First-principles data

Al$_{3}$Ru$_{4}$Nb (space group No. 139) | PBEsol | K$_{0}$: 232 GPa
Mg$_{2}$SSe (space group No. 122) | PET-OMat-S (machine-learned potential) | K$_{0}$: 49 GPa
Ga$_{2}$Ti$_{6}$C (space group No. 225) | PET-OMat-S (machine-learned potential) | K$_{0}$: 127 GPa
BiSbSe$_{2}$Te (space group No. 156), in the InSbSe$_{2}$Te lattice | rev-vdW-DF2 | K$_{0}$: 54 GPa; vs measured: BiSbSe2Te (alloy, R-3m): bulk modulus 46.5 GPa (high-pressure X-ray diffraction)